formula; symmetry; system; functional; remark; result; experiment
Al4Hg3InZn4; I4mm, No. 107; -; HSEsol+SOC; -; computed band gap 0.00 eV; -
zincblende MgTe; -; +2.4% uniaxial strain along [110]; PBEsol; -; "energy relative to the unstrained cell 1.795 meV/atom; uniaxial stress, positive in tension 0.757 GPa"; -
CuAlSe2; P63/mmc; -; r2SCAN+D3(BJ)-ATM; without LO-TO splitting; highest zone-center phonon frequency 398 cm⁻¹; -
8H-SiC; P63mc; at 4 GPa; PET-MAD-S 1.6 (machine-learned potential); -; volume 10.2 Å³ per atom; SiC (8-layer polytype, P63mc) at ambient pressure: volume = 10.34 Å³/atom (diffraction)
Cd4Hg2Se2TeS3; C2; at 2 GPa; PBEsol; without LO-TO splitting; highest zone-center phonon frequency 286 cm⁻¹; -
Ca3F2Si; Cmcm, No. 63; -; PET-MAD-S 1.6 (machine-learned potential); without LO-TO splitting; highest zone-center phonon frequency 455 cm⁻¹; -
WV; Pm-3m; -; PBEsol+DMFT; -; "largest lasting moment of a d shell in the paramagnet 0.095 μB; largest instantaneous moment of a d shell 1.779 μB; mass enhancement of the quasiparticles 1.116"; -
AlBa2Zn; P4/mmm, No. 123; -; PBEsol; -; bulk modulus 25 GPa; -
Ag3PdSc4; P4/mmm, No. 123; -; PBEsol; -; "density of states within about 0.2 eV of the Fermi level 0.831 states/eV per atom; shear modulus (Hill average) 31.14 GPa; Young's modulus (Hill average) 84.52 GPa; elastic constant C11 124.9 GPa; elastic constant C12 85.32 GPa; elastic constant C13 87.39 GPa"; -
Mg2Cd4TeSSe4; C2/m; -2.25% biaxial strain in the (001) plane, other dimensions held; HSE06; -; "computed smallest direct gap 0.449 eV; energy relative to the unstrained cell 11.48 meV/atom; mean in-plane stress, positive in tension -3.804 GPa"; -
As3Ga5In2Sb4; Cm, No. 8; -; HSEsol; -; mean electron effective mass 0.04 electron masses; -
Zn2SiGeN4; Pc; -; r2SCAN+D3(BJ)-ATM; doubtful: it includes the strain energy of another functional's geometry; formation energy -0.68 eV per atom; -